First-principles data

crystal & symmetry & system & experiment & method & remark & result \\
\hline
brucite (H$_2$MgO$_2$) & - & neutral missing H atom, cell size N$_{atoms}$ = 45 & - & rVV10 & - & net spin moment of the cell 1 μB; largest spin moment on one atom 0.704 μB \\
Hf$_3$S$_5$Te & - & two-dimensional (2D) nanosheet & - & DFT (LDA) & - & ionization potential 5.34 eV \\
In2SeS & P3m1 & - & - & PBEsol+D3 & - & calculated band gap 0.40 eV \\
Al$_3$GaO$_6$ & R3 & neutral antisite Al on the Ga sublattice, 40-atom supercell, elemental reference states & - & DFT (LDA) & doubtful: it includes the strain energy of another functional's geometry & defect formation energy -2.83 eV \\
Al$_2$GaCu$_2$ (11$\bar{2}$0) surface & P3m1 & 8.2 Å thin film & - & DFT (PBEsol) & doubtful & density of states within about 0.2 eV of the Fermi level 0.260 states/eV per atom \\
Cu$_3$CdS$_4$ & P3m1 & neutral missing S atom (site 4 of 4), cell size N$_{atoms}$ = 32 & - & DFT (PBEsol) & - & mean outward shift of the defect site's first shell of neighbours 0.579 Å; largest shift of a host atom 0.618 Å \\
ThSiO$_4$ (110) surface & I4$_1$/amd & 10.1 Å thin film & - & DFT (PBEsol) & - & ionization potential 7.06 eV \\
Si$_2$CSn & Pmn2$_1$ & - & - & DFT (PBE) & - & volume 18.2 Å³ per atom \\
Ga$_3$AlN$_4$ & P$\bar{4}$3m & - & - & DFT (PBEsol) & - & density 5.446 g/cm³; mean distance to the nearest neighbour 1.915 Å; lattice constant a 4.466 Å; mean distance from Ga to its 4 nearest neighbours 1.947 Å \\
AgMg & R$\bar{3}$m & Zn-for-Mg substitution, 25% Zn substitution & - & DFT (PBE) & - & density of states within about 0.4 eV of the Fermi level 0.316 states/eV per atom \\
MoWS$_2$Se$_2$ & P$\bar{3}$m1 & - & MoWS2Se2 (alloy, P63/mmc): optical gap = 1.74 eV (nanostructure, UV-Vis absorbance) & hybrid DFT (HSE06) & - & calculated widest gap near the Fermi level 1.032 eV; calculated gap between filled and empty levels 1.032 eV \\
In4GaP2As3 & Cm & neutral As vacancy (site 2 of 3), 30-atom cell & - & DFT (PBE) & doubtful & net spin moment of the cell 0.000 μB; largest spin moment on one atom 0.000 μB \\
CrF$_2$ (010) surface & P2$_1$/c & 9.3 Å thin film & - & DFT (PBEsol) & - & largest spin moment on one atom 3.070 μB \\
Al$_2$NP (11$\bar{2}$0) surface & P3m1 & 7.0 Å thin film & - & DFT (PBE) & - & surface energy 0.35 J/m² \\
In$_3$P$_2$As (11$\bar{2}$0) surface & P3m1 & 4.2 Å thin film & - & DFT (LDA) & - & electron affinity 3.88 eV \\
HfZr2Se6 & R-3 & sheet, 2 layers & - & GLLB-SC & - & calculated smallest direct gap 1.787 eV \\
AsP & C2 & - & - & SevenNet-l3i5 (machine-learned potential) & doubtful: it includes the strain energy of another functional's geometry & energy of formation 0.07 eV per atom \\
Zn$_3$Be$_2$Se$_2$Te$_3$ & Cm & neutral missing Be atom (next to 1 Se and 3 Te), cell size N$_{atoms}$ = 30 & - & hybrid DFT (HSE06) & doubtful: the moment doesn't fit the electron count, so bands are partly filled on this k-mesh & calculated widest gap near the Fermi level 1.441 eV; calculated gap between filled and empty levels 0.000 eV; net spin moment of the cell 0.993 μB; largest spin moment on one atom 0.130 μB \\
Ga4Se3S & P3m1 & Si substituting for Ga (site 3 of 4), 25% Si & - & r2SCAN+D3(BJ) & doubtful & lattice constant a 3.753 Å; lattice constant c 15.54 Å; mean distance from the doped site to its 4 nearest neighbours 2.377 Å; change in volume per atom -0.174 % \\
TaVC2 & P4/mmm & neutral Ta vacancy, 32-atom cell, from the pure elements & - & DFT (PBEsol) & - & defect formation energy 5.28 eV \\
SC16 GaAs (110) surface & - & 7.3 Å thin film & GaAs (F-43m): ionisation energy = 5.47 eV (single crystal, (110) face, cleaved surface, photoelectric yield spectra) & hybrid DFT (HSE06) & doubtful: the cells may differ in a second way, such as a distortion that only some of them made, so their differences needn't come from the stated change & ionization potential 5.14 eV \\
MgGaAlO$_4$ (11$\bar{2}$0) surface & R3m & 4.7 Å thin film & - & DFT (LDA) & - & electron affinity 3.98 eV \\
WSeTe & P6$_3$mc & neutral antisite W on the Te sublattice, 24-atom supercell, elemental reference states & - & PET-OMat-S (machine-learned potential) & doubtful: it includes the strain energy of another functional's geometry & defect formation energy 4.35 eV \\
Mo$_2$S$_3$Se & P2$_1$/m & - & - & MACE-MPA-0+D3(BJ) (machine-learned potential) & - & volume 18.3 Å³ per atom \\